In2GaBi3S9, sheet | PW91 (remark: doubtful) | electron affinity χ 5.03 eV
inverse spinel magnesium gallate in Imma, no. 74 | PBE+D3(BJ) | me* 0.27 m₀
Ba3Ti2SnO9 in P4/mmm, no. 123, +0.8% (100) biaxial strain | DFT (PBE) | cell volume per atom 13.7 Å3/atom
ordered W0.5Mo0.5S2, two-dimensional structure, uniaxial Δa/a0 = +0.75%, with a the shortest lattice vector | hybrid DFT (HSE06) | electron affinity χ 4.07 eV
Ta3NbTi2C6 in Pm, +2.25% biaxial strain in the (001) plane | DFT (PBE) | mean density of states in a window of roughly ±0.4 eV centred on EF 0.333 states/eV per atom | strain energy 19.89 meV atom⁻¹ | average in-plane stress (tensile positive) 12.58 GPa
K2NiAlF7 in Imma, no. 74 | DFT (r2SCAN) | total magnetic moment per atom 0.00 μB per atom
ZrVS4 in Pc, no. 7, (001)-layered antiferromagnetic order | DFT (PBEsol) | total magnetic moment per atom 0.00 μB per atom
TiAl3 (titanium trialuminide) in I4/mmm, no. 139, in the ZrAl3 lattice | DFT-LDA | mean density of states in a window of roughly ±0.2 eV centred on EF 0.379 states/eV per atom
HgCl2, sheet | GLLB-SC | harmonic average of the effective mass of holes over crystal directions 1.460 m₀
CoPd3Cu2Sn6 in P-3m1, no. 164 | DFT (PBEsol) (remark: doubtful: the average over energy may be far from the value at the Fermi level itself, and can even change the other way) | mean density of states in a window of roughly ±0.4 eV centred on EF 0.505 states/eV per atom
SnMoSe4 in P-6m2, no. 187 | PBE+D3(BJ) | mean density of states in a window of roughly ±0.2 eV centred on EF 0.298 states/eV per atom
ScAuSi in P-6m2, no. 187 | AM05 | cell volume per atom 17.2 Å3/atom [measured: volume 17.42 Å³/atom (diffraction)]
ScGeSe2I in I-4m2, no. 119 | DFT-LDA | cell volume per atom 28.8 Å3/atom
CrNbN2 in P4/mmm | DFT (PBEsol) | a-axis lattice constant 3.025 Å | c lattice constant 4.219 Å | ρ_calc 7.436 g/cc | mean nearest-neighbour distance 2.110 Å
HfSi2Ge3 in Cm, no. 8 | DFT (PBE) | cell volume per atom 21.0 Å3/atom
TaOs2Al in Fm-3m | MACE-MPA-0 (machine-learned potential) (remark: without LO-TO splitting) | top zone-centre optical mode 297 1/cm
LiAu3 in I4/mmm, no. 139, +0.75% (001) biaxial strain | WC | mean density of states in a window of roughly ±0.2 eV centred on EF 0.235 states/eV per atom | average Fermi velocity 11.04 10⁵ m/s | strain energy 0.768 meV atom⁻¹ | average in-plane stress (tensile positive) 0.879 GPa
rock-salt sodium iodide | MS2 | cell volume per atom 33.6 Å3/atom [measured: volume 33.90 Å³/atom (diffraction)]
In4Al2As5Sb in Cm, no. 8, -2% (100) biaxial strain | PET-OMAD-S (machine-learned potential) | strain energy 7.323 meV atom⁻¹ | average in-plane stress (tensile positive) -2.154 GPa
Li4V2Ga in Pbam, no. 55 | DFT (PBE) | cell volume per atom 18.4 Å3/atom
AlB2-type YB2 in P6/mmm, +2% biaxial strain in the (0001) plane | PET-MAD-S 1.6 (machine-learned potential) (remark: without LO-TO splitting) | top zone-centre optical mode 548 1/cm
FeCoNi2 in Pmma, no. 51, +0.8% (001) biaxial strain | DFT (PBEsol) | a-axis lattice constant 4.959 Å | cell length b 3.503 Å | c lattice constant 4.911 Å | ρ_calc 9.038 g/cc | mean nearest-neighbour distance 2.449 Å | shortest center-to-vertex distance in the Co coordination polyhedron 2.456 Å
LiAgCl2 in Pmn21 | DFT (PBE) | me* 0.44 m₀
Zn4SSe2Te in Pmm2, no. 25 | PW91 | calculated direct gap Eg,dir 0.957 eV
In2SbP in P-4m2 | DFT (PBE) | formation energy from the elements -0.13 eV atom⁻¹
SiCO4 in P2, no. 3 | DFT (PBE) | harmonic average of the effective mass of holes over crystal directions 3.944 m₀
WGeSiO6 in P2, no. 3, -1% (001) biaxial strain | DFT (PBE) | cell volume per atom 16.3 Å3/atom
Al3P2As in Imm2 | DFT (PBE) | cell volume per atom 21.8 Å3/atom
AuCl (gold(I) chloride), two-dimensional structure, in the AuBr lattice | DFT (PBE) | geometric thickness (center to center of the outermost atoms) 3.651 Å
CuInAl in Fmmm, no. 69 | PET-MAD-S 1.6 (machine-learned potential) | formation energy from the elements 0.01 eV atom⁻¹
Ba2AlNbO6 in P4/mmm, at 7.5 GPa | DFT (r2SCAN) | a-axis lattice constant 3.966 Å | c lattice constant 7.861 Å | ρ_calc 6.589 g/cc | mean nearest-neighbour distance 2.111 Å | average Al-site bond length (6 nearest neighbors) 1.980 Å
Y3AlO6 in Cm | DFT (PBE) | mean radius of the first coordination shell around the yttrium site 2.256 Å